Simulation summary

CsKH2 [R3m], on the lattice of CsRbH2; HSE06 hybrid DFT; calculated band gap: 3.67 eV
AgCu$_2$Al [P$\bar{6}$m2]; DFT (PBEsol); density of states within about 0.2 eV of the Fermi level: 0.217 states/eV per atom; mean Fermi velocity: 9.500 10⁵ m/s; shear modulus (Hill average): 52.16 GPa; Young's modulus (Hill average): 138.2 GPa; elastic constant C11: 204.4 GPa; elastic constant C12: 100.2 GPa
full-Heusler ScPd$_2$Sn, +3% uniaxial strain along [001], other dimensions held; DFT (PBEsol); density of states within about 0.2 eV of the Fermi level: 0.494 states/eV per atom; mean Fermi velocity: 4.857 10⁵ m/s; Drude plasma energy (mean over directions): 4.354 eV; Drude plasma energy (in the basal plane): 4.271 eV; Drude plasma energy (along c): 4.514 eV; resistivity times mean free path, ρλ (mean over directions): 14.06 10⁻¹⁶ Ω m²
Ba2AlO3Br [P4/nmm]; DD-r²SCANH; calculated smallest direct gap: 6.234 eV
PtAuAl$_4$ [P4/mmm]; optB88-vdW (remark: doubtful: the k-mesh, or the interpolation on it, may be too coarse); highest zone-centre vibration of the computed cell: 320.4 cm⁻¹
gray tin (tin), -0.5% biaxial strain in the (110) plane; GFN1-xTB (tight binding) (remark: without LO-TO splitting); highest zone-center phonon frequency: 217 cm-1; vs experiment: Sn (alpha-Sn, diamond structure, Fd-3m): highest zone-centre phonon = 197 cm⁻¹ (film, Raman spectroscopy)
ordered Zn$_{0.5}$Cd$_{0.5}$AlBr$_4$ [P1], on the lattice of ZnCdAl2Cl8; DD-r²SCANH; calculated smallest direct gap: 4.954 eV
ordered Ta$_{0.5}$Nb$_{0.5}$Al$_2$ [F$\bar{4}$3m], on the lattice of ZrNbAl4; OFR2; density of states within about 0.2 eV of the Fermi level: 0.700 states/eV per atom
Sr$_2$RuAlO$_6$ [Fm$\bar{3}$m], +0.5% biaxial strain in the (001) plane; HSE06 hybrid DFT (remark: not the ground state; without LO-TO splitting); highest zone-center phonon frequency: 834 cm-1
ordered Mo$_{0.5}$W$_{0.5}$O$_3$ [P4/n]; DFT (PBEsol) (remark: doubtful); hole mass (harmonic mean over directions): 1.833 m_e
ZrMo$_2$O$_8$ (zirconium molybdate) [C2/m]; HSE06+D3(BJ); calculated band gap: 4.69 eV
Sc$_3$ZrCu$_2$ [P4/mmm], +1.2% biaxial strain in the (001) plane; DFT (PBEsol); lowest optical phonon at the zone centre (negative if imaginary): 92.85 cm⁻¹
CaMgSeS [Amm2], -3.6% uniaxial strain along [010]; HSE06 hybrid DFT; calculated band gap: 3.55 eV
In$_2$SnS [I$\bar{4}$2d]; r2SCAN meta-GGA; lowest optical phonon at the zone centre (negative if imaginary): 42.47 cm⁻¹; mean lattice thermal conductivity at 300 K: 4.258 W/(m K); lattice thermal conductivity across the c axis at 300 K: 4.362 W/(m K); lattice thermal conductivity along the c axis at 300 K: 4.048 W/(m K); mean lattice thermal conductivity at 300 K with a single isotope of each element: 4.292 W/(m K)
CaZn$_3$SeTe$_3$ [R3m]; r2SCAN meta-GGA; mean electron effective mass: 0.14 m_e
CdIn$_4$P$_4$Se [R3m], +3.6% shear strain between [1-100] and [11-20]; AM05; calculated band gap: 0.33 eV
ordered Mg$_{0.75}$Zn$_{0.25}$O [Cmmm]; PBEsol on HSE06 bands + spin-orbit coupling; electron mobility at 300 K (mean over directions): 240.4 cm²/(V s); electron mobility at 300 K (in the strained plane, on average): 245.6 cm²/(V s); electron mobility at 300 K (normal to the strained plane): 230.2 cm²/(V s)
BaAgAuF6 [C2], +6.75% shear strain between [001] and [010]; DFT (PBEsol); energy relative to the unstrained cell: 0.871 meV/atom; shear stress: 0.249 GPa
ordered RhCd$_{0.5}$Zn$_{1.5}$ [Cmmm]; SevenNet-l3i5 (machine-learned potential) (remark: doubtful: it relaxed to a cell whose proportions differ from the given one's by over 8%); formation energy: -0.32 eV/atom
hcp Al [P63/mmc], +1.6% uniaxial strain along [0001]; DFT (PBEsol); volume: 16.4 Å³/atom; vs experiment: unstrained Al (Fm-3m): volume = 16.41 Å³/atom (diffraction)
alpha-PbO2 [Pbcn], +3.6% shear strain between [001] and [100]; r2SCAN meta-GGA; energy relative to the unstrained cell: 3.007 meV/atom; shear stress: 1.952 GPa
CaBiS$_2$Br [C2/m], +3% biaxial strain in the (010) plane; WC; volume: 27.8 Å³/atom
CsScSe$_2$ [P$\bar{3}$m1]; PET-OMAD-S (machine-learned potential); formation energy: -1.58 eV/atom
AgAsSe$_2$ [R3m]; DFT (PBEsol); formation energy: -0.05 eV/atom; vs experiment: AgAsSe2 (phase not stated): formation enthalpy = -54.4 kJ/mol (298 K, EMF)
ordered CaAuAs$_{0.75}$P$_{0.25}$ [Fmm2]; HSE06 hybrid DFT; density of states within about 0.4 eV of the Fermi level: 0.166 states/eV per atom; energy of mixing from CaAuAs and CaAuP in the P-6m2 structure: -0.084 meV/atom
Cd3Zr [P4/mmm]; DFT-LDA; calculated band gap: 0.00 eV
NbZn$_2$Al$_3$ [P4/mmm]; DFT (PBEsol) (remark: without LO-TO splitting); highest zone-center phonon frequency: 290 cm-1
Cs2AuF [R-3m]; HSE06 hybrid DFT; volume: 37.4 Å³/atom
Lu$_{10}$CuAu [I4/mmm]; HSE06 hybrid DFT; calculated band gap: 0.00 eV
Mg4CdZnO6 [P-3m1]; DFT (PBEsol) (remark: doubtful: the result may have an error that comes from the set-up or the analysis); mean lattice thermal conductivity at 300 K: 8.466 W/(m K); lattice thermal conductivity along the c axis at 300 K: 4.923 W/(m K); mean lattice thermal conductivity at 300 K with a single isotope of each element: 8.717 W/(m K)
NbWMoSi$_6$ [Fmm2]; DFT-LDA; formation energy: -0.52 eV/atom
WSTe [F$\bar{4}$3m]; PET-OMAD-S (machine-learned potential) (remark: without LO-TO splitting); highest zone-center phonon frequency: 415 cm-1